{"compound": "monoclinic Ag2MnO4Sn", "space_group": "Pc, No. 7", "method": "PBE+U", "volume [Å3/atom]": 16}
{"compound": "rhombohedral GaIn3O6", "space_group": "R3, No. 146", "method": "PBE", "formation energy per atom [eV/atom]": -1.5}
{"compound": "ZrNbN2", "space_group": "P-6m2", "method": "MS2", "remark": "doubtful: it includes the strain energy of another functional's geometry", "formation energy per atom [eV/atom]": -1.3}
{"compound": "Co4C2AsCl", "space_group": "P-6m2", "method": "LDA", "remark": "doubtful: it includes the strain energy of another functional's geometry", "formation energy per atom [eV/atom]": 0.1}
{"compound": "tetragonal Fe2LaP2", "space_group": "I4/mmm, No. 139", "system": "+1.6% isotropic strain within the (001) plane", "method": "PBE", "N(E) within ~0.2 eV of E_F [states/eV per atom]": 0.689, "mean in-plane normal stress in the tension-positive convention [GPa]": 3.617}
{"compound": "SiGe", "space_group": "Ama2", "method": "GW (G0W0@PBE)", "computed minimum vertical band gap [eV]": 0.897}
{"compound": "WMoSSe3", "space_group": "P3m1", "system": "+0.8% uniaxial strain along [11-20]", "method": "GFN1-xTB (tight binding)", "volume [Å3/atom]": 19}
{"compound": "rhombohedral Fe2HfO6Ti", "space_group": "R3, No. 146", "system": "at 4.5 GPa", "method": "LDA", "volume [Å3/atom]": 9}
{"compound": "GaAlSb2", "space_group": "Cm", "system": "+1.2% uniaxial strain along [100]", "method": "PBEsol", "volume [Å3/atom]": 29}
{"compound": "zinc telluride", "system": "+0.8% isotropic strain within the (001) plane", "method": "PBE+D3(BJ)", "volume [Å3/atom]": 29, "experimental value": "unstrained ZnTe (F-43m): volume = 28.08 Å³/atom (diffraction)"}
{"compound": "cubic AgCl6K2Sb", "system": "at 4 GPa", "method": "PBE", "computed VBM–CBM gap [eV]": 0.9}
{"compound": "trigonal La2LuO6Y", "space_group": "P3m1, No. 156", "method": "PBE", "volume [Å3/atom]": 15}
{"compound": "B32 sodium thallide", "method": "PW91", "N(E) within ~0.2 eV of E_F [states/eV per atom]": 0.397, "mean magnitude of the group velocity on the Fermi surface [10⁵ m/s]": 6.636}
{"compound": "tetragonal Cd3Cu3TiV", "space_group": "P4mm, No. 99", "system": "same cell size and shape as TiVCu3In3", "method": "PBEsol", "average nearest-neighbour interatomic distance [Å]": 2.626, "mean bond length between the Cd site and its 13 nearest neighbours [Å]": 2.967}
{"compound": "monoclinic Ni3PtSi4", "space_group": "Pm, No. 6", "system": "+2.4% isotropic strain within the (010) plane", "method": "PBE", "remark": "doubtful", "elastic strain energy [meV/atom]": 9.044}
{"compound": "orthorhombic CoFe2Rh", "space_group": "Cmcm, No. 63", "method": "PBE", "magnetic moment per atom [μ_B/atom]": 2.1}
{"compound": "orthorhombic Ge2SSe", "space_group": "Pmn2_1, No. 31", "system": "+3% isotropic strain within the (010) plane", "method": "LDA", "remark": "doubtful", "hole effective mass m_h* harmonically averaged over directions [m_e]": 0.724}
{"compound": "rhombohedral C3GeSn4", "space_group": "R3m, No. 160", "method": "rev-vdW-DF2", "N(E) within ~0.2 eV of E_F [states/eV per atom]": 0.217}
{"compound": "trigonal Al2CoNi2Ti", "space_group": "P3m1, No. 156", "system": "+3% isotropic strain within the (0001) plane", "method": "EAM (force field)", "volume [Å3/atom]": 14}
{"compound": "orthorhombic Fe2MnO8V2", "space_group": "Cmce, No. 64", "method": "PBE+U", "formation energy per atom [eV/atom]": -2.1}
{"compound": "orthorhombic O5SSn", "space_group": "Pnma, No. 62", "method": "SevenNet-0 (machine-learned potential)", "volume [Å3/atom]": 16}
{"compound": "double perovskite BYNO", "system": "+2% isotropic strain within the (111) plane", "method": "LDA", "computed VBM–CBM gap [eV]": 2.8, "experimental value": "unstrained Ba2YNbO6 (Fm-3m): band gap = 3.8 eV (powder, diffuse reflectance)"}
{"compound": "TiZr2SiO8", "space_group": "Cmm2", "method": "MACE-MPA-0 (machine-learned potential)", "remark": "without LO-TO splitting", "highest Γ-point phonon frequency [cm-1]": 787}
{"compound": "orthorhombic CNb2Se", "space_group": "Imm2, No. 44", "method": "SevenNet-0 (machine-learned potential)", "remark": "doubtful: it relaxed to a cell whose proportions differ from the given one's by over 8%", "volume [Å3/atom]": 15}
{"compound": "hexagonal Ag3AsCa3P2", "space_group": "P-6, No. 174", "method": "PBE", "formation energy per atom [eV/atom]": -0.8}
{"compound": "tetragonal Cd2SSe", "space_group": "P-4m2, No. 115", "method": "revPBE+D3(BJ)", "C33 [GPa]": 62.79, "C44 [GPa]": 19.09, "Voigt-Reuss-Hill Poisson ratio ν_VRH": 0.389, "longitudinal acoustic velocity (polycrystalline average) [km s⁻¹]": 3.699, "polycrystalline transverse sound velocity [km s⁻¹]": 1.576, "elastic Debye temperature θ_D [K]": 177.2}
{"compound": "cubic Li4Nb3Ti", "space_group": "Im-3m, No. 229", "system": "-3% isotropic strain within the (111) plane", "method": "MACE-MPA-0 (machine-learned potential)", "volume [Å3/atom]": 14}
{"compound": "rhombohedral N5Nb2RuZr2", "space_group": "R3m, No. 160", "method": "PBEsol", "remark": "doubtful", "N(E) within ~0.2 eV of E_F [states/eV per atom]": 0.277}
{"compound": "cubic cuprous oxide", "space_group": "Pn-3m, No. 224", "method": "r²SCAN", "Voigt-Reuss-Hill Poisson ratio ν_VRH": 0.472, "longitudinal acoustic velocity (polycrystalline average) [km s⁻¹]": 4.697, "polycrystalline transverse sound velocity [km s⁻¹]": 1.087, "elastic Debye temperature θ_D [K]": 158.3, "experimental value": "Poisson's ratio = 0.454 (single crystal, ultrasonic), longitudinal speed of sound = 4.5 km/s (single crystal), Debye temperature = 188 K"}
{"compound": "trigonal CoNiRu2", "space_group": "P3m1, No. 156", "method": "PBE", "product of resistivity and electron mean free path, averaged over directions [10⁻¹⁶ Ω m²]": 6.194, "resistivity–mean free path product in the basal plane [10⁻¹⁶ Ω m²]": 6.245, "c-axis resistivity–mean free path product [10⁻¹⁶ Ω m²]": 6.093}
{"compound": "rhombohedral Ge3O8Si", "space_group": "R-3, No. 148", "method": "PBEsol", "ρ_calc [g cm⁻³]": 6.190, "average nearest-neighbour interatomic distance [Å]": 1.848, "unit-cell edge length a [Å]": 6.523, "unit-cell parameter c [Å]": 8.167, "mean bond length between the Ge site and its 6 nearest neighbours [Å]": 1.927}
{"compound": "germanium selenide", "system": "freestanding sheet, +4.8% uniaxial strain along the shortest lattice vector, other dimensions fixed", "method": "PBEsol", "elastic strain energy [meV/atom]": 14.85, "uniaxial membrane stress (negative in compression) [N/m]": 2.483}